compound & symmetry & system & theory & remark & result & experimental value \\
\hline
SrNb2C2 & P2/m & +2% biaxial strain in the (010) plane, other dimensions held & DFT (PBEsol) & - & electronic density of states near the Fermi level (within about 0.2 eV) 0.652 states/eV per atom; strain energy 12.62 meV/atom; average in-plane stress (tensile positive) 5.862 GPa & - \\
monoclinic ordered Si$_{0.5}$Sn$_{0.5}$ & C2/c, #15 & - & optB86b-vdW & - & electronic density of states near the Fermi level (within about 0.2 eV) 0.243 states/eV per atom & - \\
rhombohedral trinickel diselenide & R32, #155 & same cell size and shape as Ni$_{3}$S$_{2}$ & DFT (PBEsol) & - & electronic density of states near the Fermi level (within about 0.2 eV) 0.336 states/eV per atom & - \\
β-nickel monoaluminide & - & at a pressure of 3 GPa & DFT (PBEsol) & - & electronic density of states near the Fermi level (within about 0.2 eV) 0.406 states/eV per atom; average band velocity magnitude at E$_{F}$ 7.096 10⁵ m/s & - \\
Pd2Ni2SiGe3 & Pm & -3% biaxial strain in the (001) plane & LDA (VWN) & - & electronic density of states near the Fermi level (within about 0.2 eV) 0.361 states/eV per atom & - \\
tetragonal Si$_{2}$GeC & P$\bar{4}$m2, #115 & uniaxial [110] strain of -1.6% & rSCAN & - & electronic density of states near the Fermi level (within about 0.2 eV) 0.197 states/eV per atom; average band velocity magnitude at E$_{F}$ 5.214 10⁵ m/s & - \\
Mn2FePd3 & Cmmm & +3.6% shear strain between [100] and [001] & LAK & - & electronic density of states near the Fermi level (within about 0.2 eV) 0.466 states/eV per atom; spin polarisation near the Fermi level -49.48 %; maximum spin magnetic moment on a single atom 3.943 μB & - \\
tetragonal La$_{2}$NiLiSb$_{4}$ & P$\bar{4}$m2, #115 & +2% equibiaxial strain in (100) & DFT (PBE) & - & electronic density of states near the Fermi level (within about 0.2 eV) 0.451 states/eV per atom; strain energy 6.951 meV/atom; average in-plane stress (tensile positive) 2.113 GPa & - \\
cubic ZrCu$_{2}$Al & Fm$\bar{3}$m, #225 & same cell size and shape as ZrCu$_{2}$Cd & SCAN & - & electronic density of states near the Fermi level (within about 0.2 eV) 0.307 states/eV per atom; average band velocity magnitude at E$_{F}$ 7.491 10⁵ m/s & - \\
L21 Ni$_{2}$MnIn & - & - & PW91 & - & electronic density of states near the Fermi level (within about 0.2 eV) 0.684 states/eV per atom; average band velocity magnitude at E$_{F}$ 4.731 10⁵ m/s; spin polarisation near the Fermi level -35.67 %; maximum spin magnetic moment on a single atom 3.588 μB & ordered moment 3.7 μB (for Mn, 15 K, XMCD) \\
TiTaVSi6 & P2 & -3% biaxial strain in the (001) plane, other dimensions held & DFT (r2SCAN) & - & electronic density of states near the Fermi level (within about 0.2 eV) 0.248 states/eV per atom; strain energy 40.69 meV/atom; average in-plane stress (tensile positive) -16.98 GPa & - \\
trigonal Hf$_{3}$CN$_{2}$ & P$\bar{3}$m1, #164 & -0.8% equibiaxial strain in (0001) & DFT (PBE) & - & electronic density of states near the Fermi level (within about 0.2 eV) 0.269 states/eV per atom; strain energy 2.787 meV/atom; average in-plane stress (tensile positive) -4.314 GPa & - \\
θ-tantalum nitride & P$\bar{6}$m2, #187 & - & PBE+SOC & - & electronic density of states near the Fermi level (within about 0.2 eV) 0.024 states/eV per atom & - \\
Re2SSeTe2 & P3m1 & keeping the W2SSeTe2 lattice & DFT (LDA) & - & electronic density of states near the Fermi level (within about 0.2 eV) 0.935 states/eV per atom; maximum spin magnetic moment on a single atom 0.000 μB & - \\
tetragonal ScHf$_{4}$N$_{5}$ & I4/m, #87 & uniaxial [110] strain of -2% & DFT (PBE) & - & electronic density of states near the Fermi level (within about 0.2 eV) 0.267 states/eV per atom; strain energy 6.573 meV/atom; σ (uniaxial, tension positive) -9.171 GPa & - \\
CuNi & R-3m & on the lattice of PdNi & revTPSS & doubtful & electronic density of states near the Fermi level (within about 0.2 eV) 0.987 states/eV per atom; spin polarisation near the Fermi level -39.38 % & - \\
V & Im-3m & - & DFT (PBE) & - & electronic density of states near the Fermi level (within about 0.2 eV) 1.710 states/eV per atom; average band velocity magnitude at E$_{F}$ 4.082 10⁵ m/s & - \\
orthorhombic ordered Na$_{0.5}$Li$_{0.5}$AuGe & Imm2, #44 & - & PBE+D3 & - & electronic density of states near the Fermi level (within about 0.2 eV) 0.267 states/eV per atom & - \\
cubic iron & Fm$\bar{3}$m, #225 & - & DFT (LDA) & doubtful & electronic density of states near the Fermi level (within about 0.2 eV) 1.560 states/eV per atom; average band velocity magnitude at E$_{F}$ 3.903 10⁵ m/s; modulus of rigidity (Hill average) 201.7 GPa; VRH Young's modulus 507.8 GPa; elastic tensor component C$_{11}$ 513.9 GPa; elastic tensor component C$_{12}$ 269.6 GPa & Fe (Im-3m): shear modulus 82 GPa (polycrystal, electrolytic); Fe (bcc, Im-3m): Young's modulus 211.4 GPa \\
InAl2 & P-3m1 & - & SCAN & - & electronic density of states near the Fermi level (within about 0.2 eV) 0.412 states/eV per atom; average band velocity magnitude at E$_{F}$ 13.69 10⁵ m/s & - \\
PtMoS2Te2 & P3m1 & - & DFT (LDA) & - & electronic density of states near the Fermi level (within about 0.2 eV) 0.464 states/eV per atom & - \\
rhombohedral Al$_{3}$Ni$_{2}$ & R$\bar{3}$m, #166 & - & PW91 & - & electronic density of states near the Fermi level (within about 0.2 eV) 0.629 states/eV per atom & - \\
orthorhombic WNbO$_{4}$ & Cmmm, #65 & uniaxial [010] strain of -0.5% & DFT (PBEsol) & - & electronic density of states near the Fermi level (within about 0.2 eV) 0.474 states/eV per atom; strain energy 0.508 meV/atom; σ (uniaxial, tension positive) -2.666 GPa & - \\
tetragonal Hf$_{2}$ZrNb$_{2}$N$_{5}$ & I4mm, #107 & +1.6% equibiaxial strain in (100) & DFT (PBE) & - & electronic density of states near the Fermi level (within about 0.2 eV) 0.366 states/eV per atom; average in-plane stress (tensile positive) 7.738 GPa & - \\
orthorhombic TiNbSi$_{4}$ & Amm2, #38 & - & TPSS & - & electronic density of states near the Fermi level (within about 0.2 eV) 0.431 states/eV per atom & - \\
orthorhombic Si$_{4}$CGe$_{3}$ & Amm2, #38 & uniaxial [010] strain of +0.8% & DFT (r2SCAN) & doubtful & electronic density of states near the Fermi level (within about 0.2 eV) 0.099 states/eV per atom & - \\
hexagonal SnReS$_{4}$ & P$\bar{6}$m2, #187 & uniaxial [1$\bar{1}$00] strain of +1.5% & PBE+D3(BJ) & - & electronic density of states near the Fermi level (within about 0.2 eV) 0.365 states/eV per atom; strain energy 0.927 meV/atom; σ (uniaxial, tension positive) 1.386 GPa & - \\
hexagonal PtAg & P$\bar{6}$m2, #187 & uniaxial [0001] strain of +2.25% & WC & - & electronic density of states near the Fermi level (within about 0.2 eV) 0.397 states/eV per atom; average band velocity magnitude at E$_{F}$ 8.751 10⁵ m/s; strain energy 4.735 meV/atom; σ (uniaxial, tension positive) 4.827 GPa & - \\
hexagonal Ag$_{2}$CuNbO$_{4}$ & P$\bar{6}$m2, #187 & same cell size and shape as Na$_{2}$CuNbO$_{4}$ & AM05 & doubtful & electronic density of states near the Fermi level (within about 0.2 eV) 0.315 states/eV per atom & - \\
tetragonal HfRuPtSi$_{2}$ & I$\bar{4}$m2, #119 & - & DFT (PBEsol) & - & electronic density of states near the Fermi level (within about 0.2 eV) 0.352 states/eV per atom; polarization-averaged intraband plasma energy 5.005 eV; in-plane Drude plasma frequency 4.385 eV; ω$_{p}$ ∥ c 6.058 eV; direction-averaged ρλ 13.11 10⁻¹⁶ Ω m²; basal-plane ρλ 16.26 10⁻¹⁶ Ω m² & - \\
orthorhombic ordered PdGe$_{0.5}$Si$_{0.5}$ & Pmn2$_{1}$, #31 & +2% equibiaxial strain in (100) & DFT (PBEsol) & - & electronic density of states near the Fermi level (within about 0.2 eV) 0.264 states/eV per atom; strain energy 2.466 meV/atom; average in-plane stress (tensile positive) 1.768 GPa & - \\
TaSn2S6 & P-3m1 & - & PBE+D3(BJ) & - & electronic density of states near the Fermi level (within about 0.2 eV) 0.232 states/eV per atom & - \\